DFT results

Crystal	Space group	Case	Theory	Remark	Result	lab value
Rb2YSbTe4	P2/m	at the lattice parameters of K2YSbTe4	DFT-PBEsol	without LO-TO splitting	highest Γ-point phonon frequency 175 cm^-1	-
BiGaO2S	P4mm	-	DFT-PBEsol	-	volume per atom 16 Å³ per atom	-
zinc monoarsenide	Pbca	under uniaxial strain of -2.4% in the [010] direction	DFT-PBEsol	-	ΔE vs. the undeformed cell 3.985 meV per atom; σ (uniaxial, tension positive) -2.786 GPa	-
vanadium pentasulfide	P21/m	under biaxial strain of +1% in the (001) plane	HSE06+D3(BJ)	-	calculated smallest direct gap 0.572 eV; ΔE vs. the undeformed cell 1.502 meV per atom; average in-plane normal stress (+ tensile, − compressive) 1.190 GPa	-
MgVFe4	F-43m	-	PBEsol+DMFT	-	highest long-lived on-site d-electron moment in the paramagnetic (PM) phase 1.230 μB; largest instantaneous d-electron local moment 2.180 μB; quasiparticle mass renormalization 2.868	-
CaF2-type platinum dialuminide	-	under uniaxial strain of +1.2% in the [111] direction	DFT-r2SCAN	-	volume per atom 17 Å³ per atom	unstrained PtAl2 (Fm-3m): volume 17.20 Å³/atom (diffraction)
CoPtF6	R-3	under biaxial strain of -0.8% in the (10-10) plane	SevenNet-l3i5 (machine-learned potential)	-	minimum optical phonon frequency ω_min at the Γ point (imaginary modes negative) 106.1 cm^-1	-
beryllium telluride	P42/mnm	-	DFT-r2SCAN	-	median optical excitation energy 5.632 eV	-
Co4Zn	I4/m	under 8 GPa	DFT-r2SCAN	-	minimum optical phonon frequency ω_min at the Γ point (imaginary modes negative) 201.9 cm^-1	-
Ba2MgAu	Amm2	-	DFT (LDA)	-	mean density of states in a window of roughly ±0.2 eV centred on E_F 0.752 states/eV per atom; average band velocity magnitude at E_F 3.413 10⁵ m/s	-
Pt2Cu3Ni3	Fmmm	-	DFT-PBEsol	-	mean density of states in a window of roughly ±0.4 eV centred on E_F 1.359 states/eV per atom; spin polarization around the Fermi energy -17.34 %; Hill-averaged shear modulus G_H 80.22 GPa; Young's modulus E in the Hill approximation 214.4 GPa; highest phonon frequency at q = 0 for the cell used in the calculation 275.5 cm^-1; largest single-site spin moment (m_max) 0.376 μB	-
Ga4PAs2Sb	Pmm2	-	DFT-PBEsol	-	bulk modulus K 67 GPa	-
Cd3HgZn2Te6	Cm	under biaxial strain of +3% in the (100) plane	DFT-PBEsol	-	ΔE vs. the undeformed cell 7.895 meV per atom; average in-plane normal stress (+ tensile, − compressive) 1.285 GPa	-
Te2Se	R3m	+1.2% biaxial strain in the (0001) plane	r2SCAN+D3(BJ)	-	ΔE vs. the undeformed cell 2.054 meV per atom; average in-plane normal stress (+ tensile, − compressive) 0.891 GPa	-
ThOHBr	R-3m	-	rVV10	-	stiffness matrix element C13 15.44 GPa; stiffness matrix element C33 51.39 GPa; stiffness matrix element C44 12.28 GPa; ν_VRH 0.252	-
NbRh2Al	P4/mmm	-	DFT-HSE06	-	calculated E_g 0.0 eV	-
MnP-type vanadium monosulfide	-	(001) plane strained biaxially by +1%, remaining dimensions unchanged	DFT-PBEsol	-	mean density of states in a window of roughly ±0.2 eV centred on E_F 0.921 states/eV per atom; ΔE vs. the undeformed cell 3.136 meV per atom; average in-plane normal stress (+ tensile, − compressive) 3.727 GPa	-
Ti2GaB6	R-3m	-	DFT-r2SCAN	-	minimum optical phonon frequency ω_min at the Γ point (imaginary modes negative) 129.8 cm^-1	-
zinc-blende GaSb	F-43m	-1% biaxial strain in the (001) plane	DFT-PBEsol	doubtful: the gap is so narrow that the bands may be crossed or inverted	calculated E_g 0.0 eV	unstrained GaSb (zincblende, F-43m): band gap 0.67 eV (300 K)
Rb2ZnO2	I4/mmm	-	DFT-r2SCAN	-	volume per atom 23 Å³ per atom	Rb2ZnO2 (P21/c): volume 21.15 Å³/atom (diffraction)
K2SnHfTe2Se2	P2/m	-	DFT-r2SCAN	-	E_form -1.1 eV atom⁻¹	-
W4GaGeC2	P-6m2	at the lattice parameters of V4GaGeC2	DFT-HSE06	-	calculated E_g 0.0 eV	-
lanthanum oxybromide	P4/nmm	-	DSH	-	calculated smallest direct gap 6.354 eV	optical gap 5.35 eV (powder, diffuse reflectance edge)
LiBiCl6	P312	-	DFT-r2SCAN	doubtful	average electron effective mass 0.47 m_e	-
Ti3W5	Cmmm	-	SCAN	-	mean density of states in a window of roughly ±0.2 eV centred on E_F 1.200 states/eV per atom	-
BaSr5SSe3Te2	Cm	under uniaxial strain of -1.6% in the [100] direction	DFT-HSE06	-	volume per atom 33 Å³ per atom	-
ordered Sr0.25Ca0.75O	P-43m	-	DFT-r2SCAN	-	average electron effective mass 0.43 m_e	-
Cs6Au4BrCl	I4/mmm	-	BEEF-vdW	-	volume per atom 44 Å³ per atom	-
Li4OBr2	I4/mmm	+1.5% uniaxial strain along [110]	DFT-PBEsol	-	volume per atom 15 Å³ per atom	-
yttrium pentaphosphide	P21/m	under uniaxial strain of -1.6% in the [010] direction	DFT-r2SCAN	-	ΔE vs. the undeformed cell 2.621 meV per atom; σ (uniaxial, tension positive) -2.558 GPa	-
Mg3HgSe4	P-43m	-	HSE03	-	calculated E_g 2.1 eV	-
CrAl5	P6322	on the lattice of MoAl5	DFT-r2SCAN	-	average nearest-neighbor distance ⟨d_NN⟩ 2.733 Å; average Cr-site bond length (12 nearest neighbors) 2.770 Å	-